Calculated properties

HSE06+D3 predicts that C6H4BrNO2 [P1] (at 2 GPa) has a calculated smallest direct gap of 4.224 eV.
evGW@r2SCAN predicts that Sc2H2FBr3 [No. 156] has a calculated smallest direct gap of 5.940 eV.
HSE06+D3 gives cyclohexasulfur (sulfur) (at p = 1.5 GPa) a calculated smallest direct gap of 3.230 eV.
revTPSS gives PdGeS2Se [No. 12] a calculated smallest direct gap of 1.357 eV.
PBE0@PBE predicts that anti-CdCl2-type Cs2O [R-3m] has a calculated smallest direct gap of 3.635 eV. In the lab, Cs2O (R-3m) shows a smallest direct gap of 2.2 eV (powder, 4.2 K, optical absorption).
vdW-DF-C09 predicts that CsGeBiI6 [P312] (remark: doubtful: it relaxed to a cell whose proportions differ from the given one's by over 8%) has a calculated smallest direct gap of 2.279 eV.
rev-vdW-DF2 predicts that ScSiSe3 [No. 148] has a calculated smallest direct gap of 1.317 eV.
HSE12s predicts that ordered Mg0.25Zn0.5Hg0.25Se [No. 82] has a calculated smallest direct gap of 2.002 eV.
rVV10 gives C6Al2Cl10N2S4 [No. 2] a calculated smallest direct gap of 0.755 eV.
HSE06 hybrid DFT predicts that MgCd3Zn2Te6 [No. 156] has a calculated smallest direct gap of 1.745 eV and a hole mass (harmonic mean over directions) of 0.331 m_e.
r2SCAN+D3(BJ)-ATM+SOC predicts that C14H18Br2At2N2 [No. 2] (-1.5% [100] uniaxial strain) has a calculated smallest direct gap of 2.311 eV.
HSE06 hybrid DFT predicts that YI3O9 [No. 14] (remark: doubtful: the cell isn't fully relaxed) has a calculated smallest direct gap of 5.446 eV.
DFT (PBEsol) gives CsTlSe [No. 129] a calculated smallest direct gap of 0.967 eV.
N12-SX gives Rb2LaInO4 [P2/m] a calculated smallest direct gap of 3.744 eV and a hole mass (harmonic mean over directions) of 1.533 m_e.
vdW-DF2 gives Ba3ZnSe4 [R-3c] (-0.8% uniaxial strain along [0001]) a calculated smallest direct gap of 2.282 eV.
r2SCAN meta-GGA predicts that Ca2PtO4 [No. 65] has a calculated smallest direct gap of 1.916 eV.
r2SCAN0 gives Sn2GeCdSe4 [No. 6] a calculated smallest direct gap of 0.229 eV.
r2SCAN+D3(BJ) gives CFN [No. 129] a calculated smallest direct gap of 6.210 eV.
HSE06 hybrid DFT gives LuS2 [No. 14] a calculated smallest direct gap of 2.094 eV.
DFT (PBEsol) gives Pb6SSeTe4 [No. 8] (ε_biax = -2% in the (100) plane) a calculated smallest direct gap of 0.240 eV.
HSE06 hybrid DFT predicts that In4Al3P5As2 [No. 160] (uniaxially strained by +3% along [11-20], zero transverse strain) has a calculated smallest direct gap of 1.517 eV, an energy relative to the unstrained cell of 8.561 meV/atom and a uniaxial stress, positive in tension of 3.743 GPa.
r2SCAN meta-GGA gives C2H18CdN2O12S2 [No. 2] (ε_biax = -0.8% in the (001) plane) a calculated smallest direct gap of 5.640 eV.
RS-DDH predicts that In2SnF6 [No. 12] has a calculated smallest direct gap of 3.896 eV and a median energy of the optical transitions of 7.043 eV.
DFT (PBEsol) gives Mg3Zn3S2Se4 [No. 156] a calculated smallest direct gap of 1.710 eV.
GLLB-SC predicts that cadmium diarsenide [No. 98] (ε_biax = -0.8% in the (100) plane) has a calculated smallest direct gap of 1.206 eV.
LAK gives Cd2GeSe4 [Aem2] a calculated smallest direct gap of 0.380 eV.
HSE06 hybrid DFT gives Cu4Al2InBS8 [C2] (+1% biaxial strain in the (001) plane) a calculated smallest direct gap of 2.628 eV.
B3LYP predicts that Na3Cu3As2Se2S6 [No. 1] has a calculated smallest direct gap of 2.157 eV.
DD-PBE0 predicts that carbon disulfide [No. 60] has a calculated smallest direct gap of 5.636 eV.
HSE06+D3(BJ) gives C10H8BrN3O2 [P21/m] (+2% biaxial strain in the (001) plane) a calculated smallest direct gap of 3.407 eV.
DD-RSH-CAM predicts that ordered Ga0.875Al0.125S [No. 156] has a calculated smallest direct gap of 3.204 eV.
HSE06 hybrid DFT predicts that zinc-blende indium nitride (at p = 15 GPa) has a calculated smallest direct gap of 0.844 eV. Experimentally, InN (zincblende, F-43m) at ambient pressure has a band gap of 0.61 eV (direct).